GGA-PBEsol gives tetragonal scheelite VBiO₄ (I4₁/a) a lattice constant a of 5.112 Å and a c of 11.57 Å. Experiment gives VBiO4 (I41/a) a = 5.147, c = 11.722 Å (tetragonal scheelite type). rev-vdW-DF2 gives Ge₄STeSe₂ (Pm) a mean atomic volume of 25 Å3/atom. LDA predicts that a thin film exposing the (110) face of ScS (approx. thickness 9 Å, In instead of the outermost Sc) has an electronic DOS in a window of about ±0.2 eV centered on the Fermi energy of 0.318 states/eV per atom. r²SCAN gives an atomically thin sheet of WSSe (P3̄m1) (3-layer-thick film) a theoretical band-gap energy of 1.1 eV. As measured, WSSe (P3m1) has an optical gap of 1.84 eV (film, 1 layer, photoluminescence band centre). GGA-PBEsol gives a (001)-oriented surface of cotunnite-type SrH₂ (thickness t = 10.8 Å) an ionization potential (IP) of 4.2 eV. GGA-PBE gives P_Si in ordered Ge₀.₈₇₅Si₀.₁₂₅ (R3m) (1 out of 4) a lattice constant a of 4.065 Å, a c of 39.67 Å, an average nearest-neighbor distance at the 4-coordinate dopant site of 2.482 Å and a relative change in volume per atom of 0.726 %. GGA-PBEsol predicts that a (001)-oriented surface of Ni₄ZrAs₂ (P4₂/mnm) (thickness t = 3.7 Å) has an E_vac − EF of 4.6 eV. GGA-PBE predicts that epsilon-InAu₃ has an electronic DOS in a window of about ±0.2 eV centered on the Fermi energy of 0.327 states/eV per atom. LDA predicts that calcite-type ScBO3 (R-3c) has a mean atomic volume of 10 Å3/atom. As measured, ScBO3 (R-3c) has a volume of 9.93 Å³/atom (diffraction). AM05 predicts that Mn2NiPd3Ge3 (Amm2) has a formation energy from the elements of -0.3 eV per atom. r²SCAN gives a neutral Nb vacancy (site 1 of 3) in HfTa2Nb3N6 (Pm) (24-atom cell) an electronic DOS in a window of about ±0.4 eV centered on the Fermi energy of 0.251 states/eV per atom. r²SCAN+rVV10 gives Pt2S2SeTe (Pm) an electronic DOS in a window of about ±0.4 eV centered on the Fermi energy of 0.230 states/eV per atom. PET-OMat-S (machine-learned potential) predicts that Be2CdZnTeSe3 (Cm) has a mean atomic volume of 23 Å3/atom. GGA-PBE gives AuTa₅S (F4̄3m) a lattice constant a of 12.61 Å. PET-MAD-S 1.6 (machine-learned potential) predicts that neutral Ag_Sn in SnNiAg₂ (P4/nmm) (32 atoms per supercell, pure elements as reference) has an E_f of 0.5 eV. revTPSS predicts that Ir_Ru in Al₄NiCoRu₂ (Cmmm) (12.5% Ir substitution) has an electronic DOS in a window of about ±0.4 eV centered on the Fermi energy of 0.437 states/eV per atom.